Computed values

Crystal & Symmetry & System & Theory & Remark & Result & experiment \\
\hline
CaWO$_4$ (calcium wolframate) & I4$_1$/a & - & r2SCAN & - & volume 13.0 Å3/atom & volume = 13.03 Å³/atom (diffraction) \\
Na$_2$CdGe$_2$Se$_6$ & Cc & - & HSE06 & - & formation energy per atom -0.70 eV/atom & - \\
chalcopyrite zinc tin diarsenide & I$\bar{4}$2d & - & r²SCAN0 & - & formation energy per atom -0.30 eV/atom & formation enthalpy = -58.6 kJ/mol, or -0.152 eV/atom \\
Ca2Fe2O5 & Pnma & - & B3LYP & - & rigidity modulus μ of the isotropic aggregate 58.9 GPa; E$_{iso}$ 154 GPa; isotropic Poisson ratio ν 0.304; elastic stiffness c11 209 GPa; elastic stiffness c12 91.7 GPa; elastic stiffness c13 87.9 GPa & - \\
monoclinic lanthanum orthovanadate & - & - & AM05 & - & volume 13.8 Å3/atom & volume = 13.90 Å³/atom (293 K, diffraction) \\
Bi$_{12}$SiO$_{20}$ (bismuth silicon oxide) & I23 & - & rVV10 & - & formation energy per atom -1.52 eV/atom & - \\
SrBi$_2$O$_6$ & P$\bar{3}$1m & at the r2SCAN geometry & PBEsol-1/2 & - & calculated band gap E$_g$ 2.53 eV & optical gap = 2.0 eV (diffuse reflectance) \\
W5B21 & P63/m & - & LAK & - & lattice parameter along the a axis 8.987 angstrom; unit-cell parameter c 6.398 angstrom & - \\
cubic boron monoarsenide & - & at the r2SCAN geometry & HSE06 with spin-orbit coupling & - & calculated band gap E$_g$ 1.75 eV & band gap = 1.8 eV (approximate value) \\
L12 TaRh3 & Pm-3m & - & vdW-DF-cx & - & formation energy per atom -0.62 eV/atom & - \\
D019 yttrium trialuminide & P6$_3$/mmc & - & RPBE & - & formation energy per atom -0.43 eV/atom & formation enthalpy = -186 kJ/mol, or -0.481 eV per atom (give or take 0.019, at 298 K, by high-temperature Calvet calorimetry) \\
CuP$_2$ (copper diphosphide) & P2$_1$/c & - & OFR2 & - & formation energy per atom -0.14 eV/atom & formation enthalpy = -121 kJ/mol (298 K) \\
Mn$_3$Ta$_2$O$_8$ & I4$_1$/a & - & rVV10 & - & spin moment of manganese 4.06 μ_B & - \\
Tl3AsSe3 & R3m & - & BLYP & it relaxed far from the starting structure & compression modulus 2 GPa & - \\
cubic cobaltosic oxide & - & - & r²SCAN0 & - & rigidity modulus μ of the isotropic aggregate 96.0 GPa; E$_{iso}$ 251 GPa; isotropic Poisson ratio ν 0.309; elastic stiffness c11 305 GPa; elastic stiffness c12 176 GPa; elastic stiffness c13 176 GPa & shear modulus = 83.7 GPa (polycrystal, 295 K, resonant ultrasound spectroscopy), Young's modulus = 219 GPa (polycrystal, 295 K, resonant ultrasound spectroscopy), Poisson's ratio = 0.308 (polycrystal, 295 K, resonant ultrasound spectroscopy) \\
Hg$_2$SO$_4$ (dimercury sulfate) & P2/c & - & HSE06 & - & calculated lowest direct bandgap 4.23 eV & - \\
CsCl-type HoRh & - & - & HSE06+D3 & - & formation energy per atom -1.14 eV/atom & formation enthalpy = -174 kJ/mol (298 K, high temperature calorimetry) \\
spinel ZnSc$_2$S$_4$ & - & - & B3LYP & - & calculated lowest direct bandgap 2.01 eV & band gap = 2.07 eV (powder, diffuse reflectance) \\
monoclinic potassium chlorate(V) & P2$_1$/m & - & revTPSS & - & calculated lowest direct bandgap 5.74 eV & band gap = 8.0 eV (reflection and photoemission yield spectra) \\
La$_4$FeSb$_2$Se$_{10}$ & Pbcm & - & r²SCAN+D4 & - & formation energy per atom -1.51 eV/atom & - \\
MoPt2-type VPt2 & Immm & - & OFR2 & - & formation energy per atom -0.59 eV/atom & formation enthalpy = -111.6 kJ/mol, or -0.3856 eV/atom (direct synthesis calorimetry at 1473 K) \\
demicheleite-(I) (bismuth thioiodide) & - & - & HSEsol & - & calculated band gap E$_g$ 2.45 eV & optical gap = 1.58 eV (light polarised E perpendicular to c) \\
Cu$_3$N (tricopper nitride) & Pm$\bar{3}$m & - & optB88-vdW & - & formation energy per atom 0.22 eV/atom & formation enthalpy = 17.7 kcal/mol \\
Ba2YCu3O7 & Pmmm & - & PBEsol & - & lattice parameter along the a axis 3.786 angstrom; length of lattice vector b 3.859 angstrom; unit-cell parameter c 11.500 angstrom & a = 3.816, b = 3.882, c = 11.655 Å (diffraction, on the paper's own axes) \\
PtPb & P63/mmc & - & PET-OMat (a learned potential that was trained on PBE), at its own relaxed structure and not DFT's & - & formation energy per atom -0.23 eV/atom & formation enthalpy = -69 kJ/mol (give or take 0.034, by direct synthesis calorimetry) \\
ZrGeO$_4$ (zirconium orthogermanate) & I4$_1$/a & - & optB86b-vdW & - & lattice parameter along the a axis 4.889 angstrom; unit-cell parameter c 10.604 angstrom & a = 4.87, c = 10.57 Å (scheelite type) \\
RhSi (rhodium monosilicide) & P2$_1$/c & - & r²SCAN-L & - & lattice parameter along the a axis 4.579 angstrom; length of lattice vector b 4.573 angstrom; unit-cell parameter c 5.650 angstrom; β angle 114.00 ° & a = 4.588, b = 4.568, c = 5.535 Å (on the paper's own axes) \\
CoPS3 & C2/m & - & r²SCAN0 & - & calculated lowest direct bandgap 4.19 eV & - \\
filled skutterudite CeOs$_4$P$_{12}$ & - & - & optB88-vdW & - & volume 15.9 Å3/atom & - \\
Yb (ytterbium) & Fm$\bar{3}$m & - & revPBE+D3 & - & lattice parameter along the a axis 5.094 angstrom & a = 5.46 Å (fcc, 298 K) \\
HgSO$_4$ (mercury(II) sulfate) & Pmn2$_1$ & - & r2SCAN & - & cohesive energy E$_{coh}$ 3.56 eV/atom & - \\
K$_2$ReH$_9$ (potassium enneahydridorhenate) & P$\bar{6}$2m & - & HSE06+D3 & - & calculated band gap E$_g$ 6.39 eV & - \\